Simulation summary

Task: estimate the r2SCAN result for O8PVY2 (No. 119) (temp. 600 K).
Answer: third-order force as a percentage of the second-order force for classical thermal displacements 19, percent of heat-carrying phonon scattering due to four-phonon processes 11 and Wigner coherence term as a percentage of total κL 12

Q: What does HSE06 with spin–orbit coupling give for electrons in Pb(OH)I (Pnma)?
A: The thermopower S with 1e+18 carriers/cm³ at 600 K is -679 uV/K, the thermopower S with 1e+19 carriers/cm³ at 600 K is -481 uV/K, the thermopower S with 1e+20 carriers/cm³ at 600 K is -286 uV/K and the thermopower S with 1e+21 carriers/cm³ at 600 K is -107 uV/K.

Q: What does PBEsol give for Fe2MnSi (Fm-3m)?
A: The plasma frequency per spin channel is 1.9 eV, the density of states at the Fermi level per spin is 0.46 per eV per atom, the spin-resolved e–ph coupling parameter, either spin is 0.63 and the transport EPC parameter in each spin channel is 0.66.

Task: estimate the r2SCAN result for B12Cl12Cs2 (No. 148).
Answer: mean vibrational wavenumber of the Cs sublattice 44 cm-1, mean vibrational wavenumber of the B sublattice 736 cm-1 and mean vibrational wavenumber of the Cl sublattice 193 cm-1

Task: estimate the r2SCAN+rVV10 result for BaSr2CaSe4 (P2/m) (at 300 K).
Answer: third-order force as a percentage of the second-order force for classical thermal displacements 18, percent of heat-carrying phonon scattering due to four-phonon processes 11 and Wigner coherence term as a percentage of total κL 3

Task: estimate the HSE06 with spin–orbit coupling result for electrons in tolovkite (IrSbS) (P213).
Answer: thermopower S with 1e+18 carriers/cm³ at 300 K -659 uV/K, thermopower S with 1e+19 carriers/cm³ at 300 K -461 uV/K, thermopower S with 1e+20 carriers/cm³ at 300 K -268 uV/K and thermopower S with 1e+21 carriers/cm³ at 300 K -113 uV/K

Task: estimate the HSE06 with spin–orbit coupling result for Zn2In2S5 (R3m).
Answer: intrinsic a-axis thermopower at 600 K -286 uV/K, intrinsic a-axis thermopower at 900 K -173 uV/K, Sc (undoped, 600 K) -793 uV/K and Sc (undoped, 900 K) -550 uV/K

Task: estimate the r2SCAN result for Ag3Mg2O6Sb (No. 151) (remark: signs depend on the cell's orientation).
Answer: piezoelectric polarisation per unit strain, e14 0.00 C m⁻² and piezoelectric polarisation per unit strain, e22 0.00 C m⁻²

Q: What does r2SCAN and HSE06 give for CuGd3GeS7 (No. 173)?
A: The longitudinal piezoelectric e constant maximised over direction is 1.67 C m⁻², the max. longitudinal piezo coefficient d is 44.9 pC/N, the max. piezo charge constant d (shear mode) is 48.6 pC/N, the magnitude of the hydrostatic piezoelectric coefficient dh is 11.5 pC/N, the largest longitudinal piezoelectric voltage constant is 184 mV m/N and the max. coupling kt² is 18.8 %.

Task: estimate the r2SCAN with spin–orbit coupling result for p-type conduction in InSe3YZn (No. 63).
Answer: thermopower S with 1e+18 carriers/cm³ at 300 K 509 uV/K, thermopower S with 1e+19 carriers/cm³ at 300 K 312 uV/K, thermopower S with 1e+20 carriers/cm³ at 300 K 131 uV/K and thermopower S with 1e+21 carriers/cm³ at 300 K 22 uV/K

Task: estimate the HSE06 with spin–orbit coupling result for mobile electrons in Ag2GeMgSe4 (No. 82).
Answer: largest ratio of power factor to scattering time at 300 K 1.5 ×10¹⁰ W/(m K² s), largest ratio of power factor to scattering time at 600 K 6.5 ×10¹⁰ W/(m K² s) and largest ratio of power factor to scattering time at 900 K 15 ×10¹⁰ W/(m K² s)

Task: estimate the r2SCAN result for Al12W (No. 204).
Answer: averaged W self-IFC 287 N/m and averaged Al self-IFC 100 N/m

Task: estimate the HSE06 with spin–orbit coupling result for p-type conduction in CaLi2O4Si (No. 121).
Answer: thermopower S with 1e+18 carriers/cm³ at 600 K 773 uV/K, thermopower S with 1e+19 carriers/cm³ at 600 K 575 uV/K, thermopower S with 1e+20 carriers/cm³ at 600 K 381 uV/K and thermopower S with 1e+21 carriers/cm³ at 600 K 211 uV/K

Q: What does HSE06 with spin–orbit coupling give for As2Se3 (No. 164)?
A: The intrinsic thermopower at 600 K with a scattering rate proportional to the density of states is -657 uV/K and the intrinsic thermopower at 900 K with a scattering rate proportional to the density of states is -429 uV/K.

Task: estimate the r2SCAN+U result for Ga2MoO6Sc (No. 15).
Answer: phonon free energy Fph(50 K) 71 meV/atom, phonon free energy Fph(100 K) 70 meV/atom, phonon free energy Fph(200 K) 62 meV/atom, phonon free energy Fph(298 K) 48 meV/atom, phonon free energy Fph(600 K) -32 meV/atom and phonon free energy Fph(1000 K) -192 meV/atom

Q: What does r2SCAN give for Mg10Si3O14F4 (Pnnm)?
A: The mean vibrational wavenumber of the Mg sublattice is 353 cm-1, the mean vibrational wavenumber of the Si sublattice is 550 cm-1, the mean vibrational wavenumber of the O sublattice is 504 cm-1 and the mean vibrational wavenumber of the F sublattice is 336 cm-1.

Q: What does r2SCAN give for La2O6RuZn (No. 148)?
A: The √⟨u²⟩ per Cartesian component for La at 0 K is 0.036 Å, the √⟨u²⟩ per Cartesian component for Zn at 0 K is 0.040 Å, the √⟨u²⟩ per Cartesian component for Ru at 0 K is 0.030 Å and the √⟨u²⟩ per Cartesian component for O at 0 K is 0.062 Å.

Task: estimate the r2SCAN result for K2O2Zn (No. 72) (remark: without LO-TO splitting).
Answer: ω_max(Γ) 496 cm-1

Q: What does r2SCAN+U give for Ba2CaCr2O6 (I4/mmm)?
A: The root mean square atomic displacement (O, ∥ c, 298 K) is 0.089 Å and the root mean square atomic displacement (O, ⊥ c, 298 K) is 0.080 Å.

Q: What does r2SCAN with spin–orbit coupling give for mobile electrons in CsC4O3N2H4I (No. 2) (remark: The electrons are so heavy that they may hop rather than move in bands, which the calculation assumes)?
A: The thermopower S with 1e+18 carriers/cm³ at 900 K is -756 uV/K, the thermopower S with 1e+19 carriers/cm³ at 900 K is -558 uV/K, the thermopower S with 1e+20 carriers/cm³ at 900 K is -358 uV/K and the thermopower S with 1e+21 carriers/cm³ at 900 K is -154 uV/K.

Task: estimate the r2SCAN+rVV10 result for Ba3MnS6U (No. 167) (temp. 600 K).
Answer: 50% thermal conductivity accumulation frequency 35 cm-1 and 90% thermal conductivity accumulation frequency 109 cm-1

Task: estimate the r2SCAN+rVV10 result for GeP2Se6 (No. 146) (temp. 300 K).
Answer: median vg of heat-carrying phonons along the direction of lowest κ 1.3 km/s and median lifetime of heat-carrying phonons along the direction of lowest thermal conductivity 27 ps

Q: What does r2SCAN give for O3PdZn (No. 148) (temp. 300 K)?
A: The phonon thermal conductivity along the a axis is 13 W/mK, the lattice contribution to the b-axis thermal conductivity is 13 W/mK and the lattice thermal conductivity along the c axis is 8.0 W/mK.

Q: What does r2SCAN+rVV10 give for SSr3Te2 (No. 164)?
A: The ω_max is 241 cm-1, the highest long-wavelength LO phonon frequency ωLO is 241 cm-1, the average phonon frequency ⟨ω⟩ is 117 cm-1, the Debye temperature ΘD based on the mean phonon frequency ⟨ω⟩ is 224 K, the largest frequency gap in the phonon band structure is 0 cm-1 and the ZPVE is 21.7 meV/atom.

Task: estimate the r2SCAN result for Al4MgO7 (No. 15) (remark: without LO-TO splitting).
Answer: ω_max(Γ) 924 cm-1

Q: What does r2SCAN give for α-AgGaO2 (No. 166) (temp. 600 K)?
A: The third-order force as a percentage of the second-order force for classical thermal displacements is 24, the percent of heat-carrying phonon scattering due to four-phonon processes is 19 and the Wigner coherence term as a percentage of total κL is 3.

Task: estimate the r2SCAN+rVV10 result for CrSbSe3 (No. 62) (temp. 600 K).
Answer: median group speed of heat-carrying modes in the direction of best heat conduction 1.4 km/s and median lifetime of heat-carrying phonons along the direction of highest thermal conductivity 4.0 ps

Q: What does r2SCAN give for Ca2MnN4W (No. 31)?
A: The phonon free energy Fph(50 K) is 66 meV/atom, the phonon free energy Fph(100 K) is 64 meV/atom, the phonon free energy Fph(200 K) is 54 meV/atom, the phonon free energy Fph(298 K) is 36 meV/atom, the phonon free energy Fph(600 K) is -54 meV/atom and the phonon free energy Fph(1000 K) is -229 meV/atom.

Task: estimate the r2SCAN result for BeCl6GeNa2 (No. 146).
Answer: temperature coefficient of the conduction band edge at 300 K (fixed lattice) -1.51 meV/K, CBM ZPR (fixed lattice) -285 meV and phonon-induced CBM shift at T = 300 K in a fixed cell -597 meV

Q: What does HSE06 give for O3SnZr (No. 148)?
A: The high-frequency dielectric constant ε∞ is 4.34, the refractive index n is 2.08, the optical anisotropy Δn is 0.155, the reflectivity below the band gap is 0.123 and the αe is 10.8 Å³ per formula unit.

Q: What does r2SCAN and r2SCAN+rVV10 give for BaCaMgPSb (No. 36) (remark: signs depend on the cell's orientation)?
A: The electronic term of the EO tensor element r33 is 1.98 pm/V, the electronic term of the EO tensor element r13 is -0.11 pm/V, the electronic term of the EO tensor element r42 is -0.07 pm/V, the electronic term of the EO tensor element r23 is -0.07 pm/V and the electronic term of the EO tensor element r51 is -0.11 pm/V.

Task: estimate the r2SCAN result for Cu3SbSe4 (I-42m).
Answer: average phonon frequency ⟨ω⟩ 134 cm-1, Debye temperature ΘD based on the mean phonon frequency ⟨ω⟩ 258 K, largest frequency gap in the phonon band structure 6 cm-1, ZPVE 25.0 meV/atom and isochoric specific heat capacity (298 K) 0.305 J g⁻¹ K⁻¹
Experiment gives Cu3SbSe4 (I-42m) a Debye temperature of 238 K (polycrystal, 96.6% dense, from elastic constants, from sound velocities measured at room temperature).